First-principles data

We ran DFT-PBEsol on a neutral lutetium self-interstitial (Lu$_\text{i}$) in La$_{2}$YLuO$_{6}$ (R3) (30-atom supercell, elemental reference states) (remark: doubtful: the cell, or its vacuum, may be too small for this result) and found that its formation energy is 2.92 eV.

When MnRh$_{6}$In$_{5}$ (Cmmm) is calculated with DFT (r2SCAN), the net magnetic moment is 0.40 μB/atom.

We ran hybrid DFT (HSE06) on the (11-20) surface of CaZnGe (P6$_{3}$/mmc) (8.5 Å slab) (remark: doubtful: it includes the strain energy of another functional's geometry) and found that its surface energy is 1.06 J/m2.

We ran DFT-PBEsol on Mg3Y3RhPd2 (P-62m) and found that its calculated band gap is 0.00 eV.

When a substitutional phosphorus impurity at the selenium site (PSe) in MgZn$_{5}$S$_{5}$Se (P3m1) (1-in-4 replacement) is calculated with hybrid DFT (HSE06) (remark: doubtful: it includes the strain energy of another functional's geometry), the substitution energy is 2.42 eV.

We ran DFT (r2SCAN) on the (110) surface of Ba$_{2}$MgAu (P4/mmm) (8.5 Å slab) and found that its mean distance to the nearest neighbour is 3.445 Å, its distance between the film's outermost nuclei is 5.902 Å and its shortest distance between two atoms is 3.260 Å.

We ran DFT (r2SCAN) on Rb$_{5}$CuBi$_{2}$ (R-3m) and found that its elastic constant C44 is 1.65 GPa, its Poisson's ratio (Hill average) is 0.353, its longitudinal speed of sound in a polycrystal is 2.110 km/s, its transverse speed of sound in a polycrystal is 1.004 km/s and its elastic Debye temperature is 96.74 K.

We ran hybrid DFT (HSE06) on TaNbGe$_{4}$ (C2/m) and found that its calculated band gap is 0.00 eV.

We ran vdW-DF2 on GaSiO$_{3}$ (P-31m) (remark: doubtful: it includes the strain energy of another functional's geometry) and found that its formation energy is -2.21 eV/atom.

We ran hybrid DFT (HSE06) on the neutral hydrogen interstitial (H$_\text{i}$) in SrRhO$_{6}$At (P312) (27-atom supercell) and found that its calculated gap between filled and empty levels is 1.254 eV, its net spin moment of the cell is 1 μB and its largest spin moment on one atom is 0.356 μB.

When the (001) surface of YZn$_{2}$Ge$_{2}$ (Cmcm) (4.0 Å slab) is calculated with DFT-PBEsol, the surface energy is 1.00 J/m2.

We ran DFT (r2SCAN) on BaZrO$_{3}$ (I4/mcm) (remark: doubtful: two programs disagree under PBEsol) and found that its shear modulus (Hill average) is 95.63 GPa, its Young's modulus (Hill average) is 238.9 GPa, its elastic constant C44 is 84.62 GPa, its Poisson's ratio (Hill average) is 0.249, its longitudinal speed of sound in a polycrystal is 6.809 km/s and its transverse speed of sound in a polycrystal is 3.936 km/s. As measured, BaZrO3 (Pm-3m) has a Young's modulus of 243 GPa and a Poisson's ratio of 0.31. As measured, BaZrO3 (cubic perovskite, Pm-3m) has a shear modulus of 103 GPa.

When a neutral germanium antisite on the silicon site (GeSi) in SnGeSi$_{4}$N$_{8}$ (I-4) (28-atom supercell, elemental reference states) is calculated with DFT (r2SCAN), the formation energy is 2.57 eV.

We ran r²SCAN+D4 on a substitutional oxygen impurity at the fluorine site (OF) in Hg$_{3}$S$_{2}$F$_{2}$ (I2$_{1}$3) (x_O = 6.25%) and found that its net spin moment of the cell is 1 μB and its largest spin moment on one atom is 0.581 μB.

We ran hybrid DFT (HSE06) on Sn2SSe (R3m) and found that its calculated widest gap near the Fermi level is 0.543 eV and its calculated gap between filled and empty levels is 0.543 eV.

We ran HISS on the (010) surface of EuI$_{2}$ (P2$_{1}$/c) (8.1 Å slab) and found that its electron affinity is 1.64 eV.